Computed values

[B3LYP] potassium aluminum tetrafluoride in No. 119: theoretical smallest direct gap = 9.092 eV
[vdW-DF] ZnMgY4Se8 in No. 216, at 2 GPa: theoretical Eg = 0.83 eV
[DFT-LDA] Ni2CoSi6 in No. 71, -2% uniaxial strain along [010]: D(E) averaged from about 0.2 eV below to about 0.2 eV above EF = 0.159 states/eV per atom
[HSE06@PBE] Ga2In4P3As3 in No. 8: theoretical Eg = 0.93 eV
[DFT (PBEsol)] NbTa3Ti2N6 in No. 187, on the lattice of Hf2Ta3NbN6: D(E) averaged from about 0.4 eV below to about 0.4 eV above EF = 0.366 states/eV per atom
[GW (G₀W₀@PBE)] HfSi3O8 in No. 10: theoretical smallest direct gap = 3.857 eV
[LAK] AgBi2 in P6/mmm (remark: doubtful: it includes the strain energy of another functional's geometry): ΔHf = 0.33 eV per atom
[r2SCAN meta-GGA] ZnMg3Se4 in No. 215, on the lattice of ZnCd3Se4: incompressibility = 39 GPa
[PBE+D3(BJ)] SnZnS3 in No. 161: E − E(P3m1) = 6.16 meV per atom
[DFT (PBEsol)] AlInPSb in No. 160, -1% biaxial strain in the (0001) plane: strain energy Es = 2.176 meV per atom, mean in-plane normal stress in the tension-positive convention = -1.286 GPa
[DFT (PBE)] SiNbN2 in No. 156: calculated density = 5.556 g/cm^3, average nearest-neighbour interatomic distance = 1.841 angstrom, a = 2.964 angstrom, c-axis lattice parameter = 5.854 angstrom, mean bond length between the Si site and its 4 nearest neighbours = 1.780 angstrom
[DFT (PBE)] Ge2STe in Cm, +2% biaxial strain in the (001) plane: electron effective mass = 0.21 m_0
[DFT-LDA] AgZr in No. 221: volume per atom = 19.0 A^3/atom; vs measured: AgZr (P4/nmm): volume = 19.85 Å³/atom (diffraction)
[PBE+D3(BJ)] Cu2AuAgLa4Se8 in No. 3: theoretical smallest direct gap = 1.009 eV
[PBE+D3(BJ)] ReMoS4 in No. 160, at 1.5 GPa: D(E) averaged from about 0.2 eV below to about 0.2 eV above EF = 0.609 states/eV per atom
[PET-OMat-S (machine-learned potential)] Ti2WZrN4 in No. 164: lowest ω_opt(Γ) (< 0 if imaginary) = 91.40 cm-1